compound, space group, system, method, remark, theoretical band gap [eV], experimental value
chromium gallium fluoride (CrGaF6), No. 148, -, HSE06 hybrid DFT, -, 5.27, -
cesium indium bismuth iodide (Cs2InBiI6), No. 146, sheared by +0.75% between the [1-100] and [0001] axes, B3LYP, -, 1.26, -
scandium hafnium vanadium carbide (ScHf2VC4), No. 10, in the ScHf2TaC4 lattice, r2SCAN meta-GGA, -, 0.00, -
Ba2DySbO6, Fm-3m, -, GGA-PBEsol, -, 0.00, band gap 4.52 eV (UV-Vis reflectance)
Ca2Ni2O5, P4/mmm, +2.4% biaxial strain in the (110) plane, HSEsol, doubtful, 0.79, -
KOsOBr4, C2/m, -, DFT-LDA, -, 0.00, -
Zr4Ta2SiC4, No. 12, at 8 gigapascals, HSE03+SOC, -, 0.00, -
Cr2MoVN4, P-6m2, P-6m2 order with 18% unlike pairs, PBEsol+DMFT, -, 0.00, -
Mo-Fe compound Mo3Fe, No. 223, in the V3Fe lattice, r2SCAN+rVV10, -, 0.00, -
zircon-type scandium vanadate, No. 141, biaxially strained by +3% in the (110) plane, vdW-DF-C09, -, 2.57, "unstrained ScVO4 (I41/amd): optical gap 3.49 eV (77 K, lowest band of the luminescence excitation spectrum)"
sodium iodate, No. 221, -, GGA-PBEsol, -, 0.00, -
zirconium titanate, No. 113, +2% axial strain in the [001] direction, HSE06 hybrid DFT, -, 3.88, "unstrained ZrTiO4 (alloy, Pbcn): band gap 3.65 eV (diffuse reflectance at room temperature)"
C9H8ClNO3, No. 2, at 1.5 gigapascals, HSE06+D3, -, 4.12, -
zinc selenide, No. 194, -, HSE06 hybrid DFT, doubtful, 0.66, ZnSe (phase not stated): band gap 2.8 eV (77 K)
cadmium platinum palladium antimonide (CdPt4PdSb), No. 123, -, r2SCAN meta-GGA, -, 0.00, -
brownmillerite-type Sr2In2O5, -, -, MS-PBEl, -, 1.24, -